Crystal  Space group  Case  Functional  Remark  Calculated band gap Eg [eV]  expt.
PtNiCuAl3  P3m1  +1.2% uniaxial strain along [1-100]  r2SCAN meta-GGA  -  0.00  -
MgZnHfO4  No. 74  -  AK13  -  4.32  -
CsNa2BiBr6  No. 146  -  r2SCAN+D4  -  3.93  -
Ga3PAs2  No. 119  -  r2SCANh  -  1.91  -
Bi4O7  No. 2  -  DD-r2SCANH  -  2.57  band gap = 1.89 eV (optical gap quoted from earlier work)
TaMoCo6  No. 187  keeping the TaMoRh6 lattice  HSE06 hybrid DFT  -  0.00  -
V6RuCo  No. 200  -  HISS  -  0.00  -
BaSr2Te3  No. 164  -  DSH  -  2.88  -
HfMoS2Te2  P3m1  -  HISS+SOC  -  0.00  -
AuPt2Sn  No. 123  -  HSE06 hybrid DFT  -  0.00  -
InB3N4  No. 8  -  HISS  -  2.95  -
TaNi  No. 129  keeping the TaPd lattice  DFT (PBEsol)  -  0.00  -
Ag2GaBS4  No. 82  -  DD-r2SCANH  -  3.13  -
defect chalcopyrite manganese gallium selenide  -  -  B3LYP  -  2.53  band gap = 2.67 eV (defective chalcopyrite, single crystal, 0 K, temperature-dependent optical absorption)
ZrIrSb  No. 216  -  r2SCAN+D3(BJ)+SOC  -  1.51  optical gap = 1.9 eV (diffuse reflectance)
MgTeO4  I-4  -  HSE06 hybrid DFT  -  5.06  -
CsAlSbH  No. 160  -  B1WC  -  2.51  -
InGaAlAs3  No. 20  -  GW (G₀W₀@r2SCAN)  -  1.52  -
VMn3Sn2C2  No. 156  keeping the VMn3Ga2C2 lattice  DFT-LDA  doubtful  0.00  -
1T-tantalum diselenide  -  +2% [1-100] uniaxial strain  sX-LDA  -  0.00  unstrained TaSe2 (phase not stated): band gap = 0 eV (a metal, no gap)
carbon (C)  No. 227  -1.5% equibiaxial strain in (110)  HSEsol  -  5.04  unstrained C (diamond, Fd-3m): band gap = 5.5 eV (298 K)
InGaB3P5  Cm  on the lattice of InGaB3As5  HSE06 hybrid DFT  -  1.24  -
AlB2-type magnesium diboride  No. 191  [1-100]–[11-20] shear strain: +1.5%  HSE06 hybrid DFT  -  0.00  unstrained MgB2 (P6/mmm): band gap = 0 eV (a metal, no gap)
InAl2As2Bi  P3m1  -  HSE06 hybrid DFT  -  0.23  -